Computed values

HSE06+D3(BJ) run on TaNb2Te6H3 (space group Cm) finished: volume = 18.6 Å³ per atom
HSE06 run on Bi2Ca (space group No. 63) finished: volume = 31.0 Å³ per atom; vs experimental value: volume 30.82 Å³/atom (diffraction)
r²SCAN+rVV10 run on Al2As5BGa2 (space group No. 160), biaxial ε∥ = +0.5%, (10-10) plane finished: volume = 21.0 Å³ per atom
SevenNet-l3i5 (machine-learned potential) run on AgCu2SbO4 (space group I-42m) (remark: doubtful: it relaxed to a cell whose proportions differ from the given one's by over 8%) finished: volume = 13.9 Å³ per atom
PBEsol run on FeMnSi2Sr (space group No. 119) finished: volume = 16.5 Å³ per atom
rSCAN run on 2H-Si0.5Ge0.5, P = 4 GPa finished: volume = 20.5 Å³ per atom
PET-OMat-S+D3(BJ) (machine-learned potential) run on tetragonal scheelite BiVO4 (space group I41/a) finished: volume = 12.9 Å³ per atom; vs experimental value: BiVO4 (Pbcn): volume 13.51 Å³/atom (diffraction)
MACE-MPA-0 (machine-learned potential) run on Cu2Pt (space group No. 189) finished: volume = 13.7 Å³ per atom
vdW-DF2 run on Cs2ZrCl4Br2 (space group C2/m) finished: volume = 34.2 Å³ per atom
r²SCAN+SOC run on LaSr (space group No. 164) finished: volume = 46.1 Å³ per atom
r²SCAN+rVV10 run on AlB2-type tantalum diboride finished: volume = 9.1 Å³ per atom; vs experimental value: volume 8.93 Å³/atom (diffraction)
vdW-DF2 run on ordered SrSnAs0.5P0.5 (space group No. 6) finished: volume = 32.1 Å³ per atom
rigid-ion Morse (force field) run on m-zirconia, uniaxially strained by -1.2% along [010] finished: volume = 11.8 Å³ per atom; vs experimental value: unstrained ZrO2 (P21/c): volume 11.74 Å³/atom (diffraction)
r²SCAN+D3(BJ) run on AlBiSe (space group No. 11), uniaxially strained by +2.4% along [010] finished: volume = 30.1 Å³ per atom
optB88-vdW run on AlCl6Lu (space group No. 5) finished: volume = 25.1 Å³ per atom
r2SCAN run on ordered In0.5Ga0.25Al0.25Sb0.25As0.5P0.25 (space group No. 8) finished: volume = 26.4 Å³ per atom
AM05 run on ordered Hf0.5Zr0.5Re2 (space group No. 216) finished: volume = 16.9 Å³ per atom
r2SCAN run on FeGa3 (space group P42/mnm) finished: volume = 15.5 Å³ per atom; vs experimental value: volume 16.12 Å³/atom (diffraction)
MS-PBEl run on Ag2Mg3Rh (space group No. 123) finished: volume = 17.1 Å³ per atom
PET-OMat-S (machine-learned potential) run on HfO4Sn (space group No. 14) finished: volume = 12.7 Å³ per atom
PET-MAD-S 1.6+D3(BJ) (machine-learned potential) run on CsRbLi4P2 (space group Pmm2) finished: volume = 23.5 Å³ per atom
MACE-MPA-0 (machine-learned potential) run on Hf2GaB6 (space group P6/mmm) finished: volume = 9.9 Å³ per atom
HSE06 run on LaCo2Al2B (space group P4/mmm) finished: volume = 15.2 Å³ per atom
HSE06 run on InNb3 (space group No. 123) finished: volume = 18.7 Å³ per atom; vs experimental value: InNb3 (Pm-3n): volume 18.64 Å³/atom (diffraction)
r²SCAN+rVV10 run on bismuth phosphate (space group No. 63) finished: volume = 13.2 Å³ per atom; vs experimental value: BiPO4 (P21/m): volume 13.44 Å³/atom (diffraction)
r2SCAN run on BaGa2InZn (space group No. 22) finished: volume = 23.7 Å³ per atom
r2SCAN run on Na2Mg2SbP (space group P4/nmm), 2 + 2 superlattice finished: volume = 24.2 Å³ per atom
HSE06 run on beta-tellurium trioxide, biaxial ε∥ = -3%, (0001) plane finished: volume = 11.0 Å³ per atom; vs experimental value: unstrained TeO3 (R-3c): volume 11.27 Å³/atom (diffraction)
r2SCAN run on SrO3 (space group Aea2), at 5 GPa finished: volume = 13.3 Å³ per atom
r2SCAN run on dicobalt nitride (space group No. 58), biaxial ε∥ = +0.8%, (001) plane finished: volume = 9.0 Å³ per atom; vs experimental value: unstrained Co2N (Pnnm): volume 9.52 Å³/atom (diffraction)
PBEsol run on Ge5Pb3 (space group No. 160) finished: volume = 27.8 Å³ per atom
WC run on B2CS (space group No. 122) finished: volume = 8.9 Å³ per atom